Simulation summary

fluorite-type PtGa2, at 4 GPa / DFT (PBEsol) / DOS within ~0.2 eV of EF 0.362 states/eV per atom / average Fermi velocity 11.02 10⁵ m/s / isotropically averaged Drude plasma energy 8.426 eV / directionally averaged resistivity–mean free path product 7.946 10⁻¹⁶ Ω m²
delta′-NbN (P63/mmc), -2.4% biaxial strain in the (0001) plane / r2SCAN meta-GGA / DOS within ~0.2 eV of EF 0.156 states/eV per atom / average Fermi velocity 4.354 10⁵ m/s / strain energy per atom 30.70 meV atom⁻¹ / average in-plane stress (σxx + σyy)/2 (tensile > 0) -20.04 GPa
SnGe (P-3m1) / MS2 / DOS within ~0.2 eV of EF 0.201 states/eV per atom / average Fermi velocity 4.340 10⁵ m/s
ZrTi2C3 (P-3m1, trigonal) / DFT (PBE) / DOS within ~0.2 eV of EF 0.152 states/eV per atom
C15 ZrZn2 (Fd-3m), -2% uniaxial strain along [001] / r2SCAN meta-GGA / DOS within ~0.2 eV of EF 1.193 states/eV per atom / strain energy per atom 3.171 meV atom⁻¹ / uniaxial stress (tension positive) -3.075 GPa
D022 VAl3 (I4/mmm) / DFT (PBEsol) (remark: doubtful) / DOS within ~0.2 eV of EF 0.206 states/eV per atom
L12 Pd3Ti (Pm-3m) / DFT (PBEsol) (remark: doubtful) / DOS within ~0.2 eV of EF 0.326 states/eV per atom
MgPdBi (F-43m, cubic) / r2SCAN meta-GGA / DOS within ~0.2 eV of EF 0.375 states/eV per atom / average Fermi velocity 8.712 10⁵ m/s
α-MoB2 / r2SCAN meta-GGA / DOS within ~0.2 eV of EF 0.474 states/eV per atom / average Fermi velocity 6.720 10⁵ m/s / polycrystalline shear modulus in the Voigt-Reuss-Hill approximation 174.1 GPa / isotropic Young's modulus in the Voigt–Reuss–Hill (VRH) scheme 440.8 GPa / c11 626.0 GPa / c12 134.0 GPa [experimental value: MoB2 (phase not stated): Young's modulus = 569 GPa]
IrSi (Pnma, orthorhombic), on the lattice of NiSi / DFT (PBE) / DOS within ~0.2 eV of EF 0.492 states/eV per atom
Heusler YCu2In (Fm-3m, cubic) / WC / DOS within ~0.2 eV of EF 0.344 states/eV per atom / average Fermi velocity 6.774 10⁵ m/s
ZnCu (Pmma, orthorhombic) / DFT (PBE) / DOS within ~0.2 eV of EF 0.254 states/eV per atom / average Fermi velocity 11.56 10⁵ m/s
Ag2CuIn (P-6m2, hexagonal) / DFT (PBEsol) / DOS within ~0.2 eV of EF 0.257 states/eV per atom / average Fermi velocity 10.54 10⁵ m/s / polycrystalline shear modulus in the Voigt-Reuss-Hill approximation 27.48 GPa / isotropic Young's modulus in the Voigt–Reuss–Hill (VRH) scheme 75.41 GPa / c11 133.5 GPa / c12 91.16 GPa
NbP (P-6m2, hexagonal) / DFT-LDA / DOS within ~0.2 eV of EF 0.301 states/eV per atom / average Fermi velocity 3.108 10⁵ m/s / polycrystalline shear modulus in the Voigt-Reuss-Hill approximation 122.4 GPa / isotropic Young's modulus in the Voigt–Reuss–Hill (VRH) scheme 306.7 GPa / c11 287.4 GPa / c12 126.5 GPa
LiIr (P-6m2, hexagonal) / DFT-LDA / DOS within ~0.2 eV of EF 0.612 states/eV per atom
AlB2-type HfB2 (P6/mmm), at 5 GPa / DFT (PBEsol) / DOS within ~0.2 eV of EF 0.099 states/eV per atom / polycrystalline shear modulus in the Voigt-Reuss-Hill approximation 266.9 GPa / isotropic Young's modulus in the Voigt–Reuss–Hill (VRH) scheme 609.5 GPa / c11 654.3 GPa / c12 79.39 GPa / c13 146.4 GPa [experimental value: HfB2 (P6/mmm) at ambient pressure: shear modulus = 228 GPa, Young's modulus = 500 GPa (298 K)]
CaCu5 (P6/mmm, hexagonal) / r2SCAN meta-GGA / DOS within ~0.2 eV of EF 0.401 states/eV per atom
Hf2CSn (P63/mmc, hexagonal), on the lattice of Nb2CSn / WC / DOS within ~0.2 eV of EF 0.319 states/eV per atom
L12 TaIr3 (Pm-3m, cubic) / DFT (PBEsol) / DOS within ~0.2 eV of EF 0.361 states/eV per atom / average Fermi velocity 6.129 10⁵ m/s / polycrystalline shear modulus in the Voigt-Reuss-Hill approximation 227.9 GPa / isotropic Young's modulus in the Voigt–Reuss–Hill (VRH) scheme 564.2 GPa / c11 585.9 GPa / c12 245.3 GPa
HfMoC (P3m1) / DFT (PBEsol) / DOS within ~0.2 eV of EF 0.676 states/eV per atom / average Fermi velocity 2.202 10⁵ m/s / isotropically averaged Drude plasma energy 2.462 eV / unscreened plasma energy in the basal plane 2.560 eV / Drude ħω_p (c-axis component) 2.256 eV / directionally averaged resistivity–mean free path product 18.39 10⁻¹⁶ Ω m²
hcp Cd, +0.8% uniaxial strain along [0001] / DFT (PBE) / DOS within ~0.2 eV of EF 0.249 states/eV per atom / average Fermi velocity 13.35 10⁵ m/s / isotropically averaged Drude plasma energy 7.756 eV / unscreened plasma energy in the basal plane 7.686 eV / Drude ħω_p (c-axis component) 7.894 eV / directionally averaged resistivity–mean free path product 12.29 10⁻¹⁶ Ω m²
rock-salt HfN (Fm-3m), -1.2% biaxial strain in the (110) plane / r2SCAN meta-GGA / DOS within ~0.2 eV of EF 0.292 states/eV per atom / average Fermi velocity 11.17 10⁵ m/s / isotropically averaged Drude plasma energy 9.422 eV / directionally averaged resistivity–mean free path product 6.506 10⁻¹⁶ Ω m² / strain energy per atom 5.648 meV atom⁻¹ / average in-plane stress (σxx + σyy)/2 (tensile > 0) -6.695 GPa [experimental value: HfN (Fm-3m): plasma energy = 8.01 eV (film, 295 K, Drude-Lorentz fit to published optical spectra)]
cubic Mg2Sn, +1.5% biaxial strain in the (001) plane / WC+SOC / DOS within ~0.2 eV of EF 0.095 states/eV per atom
sudburyite (PdSb) / r2SCAN meta-GGA / DOS within ~0.2 eV of EF 0.418 states/eV per atom / average Fermi velocity 8.706 10⁵ m/s / polycrystalline shear modulus in the Voigt-Reuss-Hill approximation 34.86 GPa / isotropic Young's modulus in the Voigt–Reuss–Hill (VRH) scheme 95.03 GPa / c11 155.8 GPa / c12 109.3 GPa